Calculated properties

| Formula | Space group | Case | Functional | Remark | Result | lab value |
|---|---|---|---|---|---|---|
| Ag$_3$CuCl$_4$ | I$\bar{4}$2m, #121 | biaxially strained by +3.6% in the (100) plane | MACE-MPA-0 (machine-learned potential) | - | E$_{strain}$ 3.072 meV atom⁻¹; mean in-plane stress (negative in compression) 0.564 GPa | - |
| Mo$_4$Si$_2$CN | P$\bar{3}$m1, #164 | - | HISS | - | frequency of the lowest Γ-point optical mode (negative values denote imaginary frequencies) -152.9 cm⁻¹ | - |
| AgZn$_2$InO$_4$ | I$\bar{4}$2m, #121 | - | PBEsol+D3(BJ) | - | calculated energy gap 0.00 eV | - |
| SbSeBr | P2$_1$/m, #11 | - | HSE06+D3 | - | mean bond length between the Sb site and its 6 nearest neighbours 2.911 Å | - |
| tetragonal LaVO$_4$ | - | at 1.5 gigapascals | DFT-r2SCAN | - | frequency of the lowest Γ-point optical mode (negative values denote imaginary frequencies) 71.29 cm⁻¹; ⟨ε$_∞$⟩ 3.941; isotropically averaged refractive index n(λ → ∞) 1.985; Δn (n$_e$ − n$_o$) 0.202 | - |
| BaPdInGa | R3m, #160 | - | DFT-HSE06 | - | elastic Debye temperature θ$_D$ 197.0 K | - |
| Mn2AlB2 MAB phase | Cmmm | +2% uniaxial strain along [100] | DFT-r2SCAN | - | unit-cell parameter a 2.926 Å; unit-cell parameter b 10.93 Å; unit-cell parameter c 2.807 Å; ρ$_{calc}$ 5.864 g/cm3; mean nearest-neighbour distance 2.003 Å; shortest bond length from Mn to its first coordination sphere 2.131 Å | Mn2AlB2 (orthorhombic Fe2AlB2-type MAB phase, Cmmm): a = 2.919, b = 11.06, c = 2.901 Å (ceramic, XRD Rietveld refinement, on the paper's own axes) |
| InGa5Bi6 | P3m1 | -3% biaxial strain in the (0001) plane | DFT-r2SCAN | - | mean in-plane stress (negative in compression) -2.668 GPa | - |
| Cr3Si-type Ti$_3$Pt | - | biaxially strained by +1% in the (111) plane | MS2 | - | density of states within about 0.2 eV of the Fermi energy 1.217 states/eV per atom | - |
| InGa6P7 | R3m | +2% biaxial strain in the (0001) plane, other dimensions held | DFT-HSE06 | without LO-TO splitting | highest Γ-point phonon frequency 385 cm⁻¹ | - |
| double perovskite Sr$_2$AlNbO$_6$ | - | biaxially strained by -1% in the (110) plane | DFT-r2SCAN | - | ρ$_{calc}$ 5.579 g/cm3; mean nearest-neighbour distance 2.071 Å; shortest bond length from Nb to its first coordination sphere 1.969 Å; longest center-to-vertex distance in the Nb coordination polyhedron 1.978 Å; perpendicular strain ε$_⊥$ along the (110) normal 0.609 % | - |
| CdI2-type HfSe$_2$ | - | -1% strain applied along the [11$\bar{2}$0] axis | mTASK | - | calculated direct band gap 2.302 eV | unstrained HfSe2 (1T, P-3m1): smallest direct gap = 2.02 eV (reflectivity) |
| GaAl3As4 | P3m1 | on the lattice of InAl3As4 | DFT-r2SCAN | - | mean nearest-neighbour distance 2.501 Å; mean bond length between the Ga site and its 4 nearest neighbours 2.507 Å | - |
| MoP | Pnma, #62 | - | DFT-PBEsol | without LO-TO splitting | highest Γ-point phonon frequency 414 cm⁻¹ | MoP (P-6m2): highest zone-centre phonon = 409 cm⁻¹ (single crystal, Raman at room temperature) |
| NaBiHf$_2$O$_6$ | Imm2, #44 | +1% strain applied along the [001] axis | HISS+SOC | - | calculated energy gap 4.56 eV | - |
| CaAl$_2$GaSi | I4mm, #107 | - | r2SCAN+SOC | - | density of states within about 0.2 eV of the Fermi energy 0.416 states/eV per atom | - |
| Mn$_3$FeNi$_2$ | P4/mmm, #123 | biaxially strained by +1.5% in the (110) plane | DFT-r2SCAN | - | density of states within about 0.2 eV of the Fermi energy 0.466 states/eV per atom; near-E$_F$ spin polarization -37.19 %; maximum local spin moment 3.769 μB; E$_{strain}$ 7.989 meV atom⁻¹; mean in-plane stress (negative in compression) -0.103 GPa | - |
| W$_3$GeSi$_2$ | P4/mmm, #123 | - | DFT-PBEsol | - | ρ × λ parallel to the c axis 8.186 10⁻¹⁶ Ω m² | - |
| Ni$_2$CuIn$_3$ | P$\bar{3}$m1, #164 | - | PET-OMat-S (machine-learned potential) | - | elastic stiffness coefficient c$_{44}$ 26.50 GPa; ν$_{VRH}$ 0.373; v$_L$ (polycrystal) 3.920 km s⁻¹; v$_t$ (polycrystal) 1.765 km s⁻¹; elastic Debye temperature θ$_D$ 235.2 K | - |
| MgInCu$_3$Ag | R3m, #160 | - | DFT-r2SCAN | - | ρ$_{calc}$ 7.821 g/cm3; mean nearest-neighbour distance 2.647 Å; unit-cell parameter a 4.969 Å; unit-cell parameter c 13.04 Å; mean bond length between the In site and its 16 nearest neighbours 3.019 Å | - |
| Eu$_3$Mg$_2$Cu$_2$P$_4$ | P$\bar{3}$m1, #164 | - | DFT-HSE06 | - | K$_0$ 63 GPa | - |
| ordered CoSi$_{0.5}$Ge$_{1.5}$ | Pn$\bar{3}$m, #224 | - | DFT-PBEsol | - | density of states within about 0.4 eV of the Fermi energy 0.469 states/eV per atom; highest Γ-point phonon frequency of the simulation cell 286.6 cm⁻¹; energy of mixing ΔE$_{mix}$ (reference states: CoSi$_2$ and CoGe$_2$, both in space group Fm$\bar{3}$m) 33.50 meV atom⁻¹ | - |
| Hf$_2$VCN$_2$ | Cm, #8 | - | BLYP | - | density of states within about 0.2 eV of the Fermi energy 0.693 states/eV per atom | - |
| MgCdZn$_2$Se$_2$S$_2$ | C2, #5 | - | DFT-HSE06 | - | calculated direct band gap 2.715 eV | - |
| HfZrTiS6 | P3m1 | -0.75% uniaxial strain along [11-20] | r2SCAN+D3(BJ) | - | average volume per atom 21.3 A^3/atom | - |
| ScNiMg | P$\bar{6}$2m, #189 | - | DFT-r2SCAN | - | phonon-limited basal-plane resistivity at room temperature 113.1 μΩ·cm; 300 K lattice-scattering resistivity along c 48.17 μΩ·cm; λ$_{ep}$ 0.644; average distance an electron travels between collisions at room temperature 2.396 nm | - |
| InGa$_2$B$_2$Sb$_5$ | R3m, #160 | at 1.5 gigapascals | DFT-PBEsol | - | average volume per atom 24.5 A^3/atom | - |
| ordered Zn$_{0.25}$Hg$_{0.75}$Te | P$\bar{4}$3m, #215 | - | DFT-r2SCAN | - | average volume per atom 33.6 A^3/atom | - |
| RbLaIn$_2$Br$_6$ | R3, #146 | - | HSEsol | - | calculated direct band gap 4.089 eV | - |
| In3GaAs3Sb | Pm | - | PET-MAD-S 1.6 (machine-learned potential) | - | elastic Debye temperature θ$_D$ 234.5 K | - |
| Mg$_2$GaPN$_4$ | Pmn2$_1$, #31 | biaxially strained by -0.8% in the (001) plane | DFT-r2SCAN | - | average volume per atom 10.9 A^3/atom | - |
| Cu$_2$GaBTe$_4$ | I$\bar{4}$, #82 | +0.5% strain applied along the [100] axis | DFT-PBEsol | - | frequency of the lowest Γ-point optical mode (negative values denote imaginary frequencies) 59.04 cm⁻¹ | - |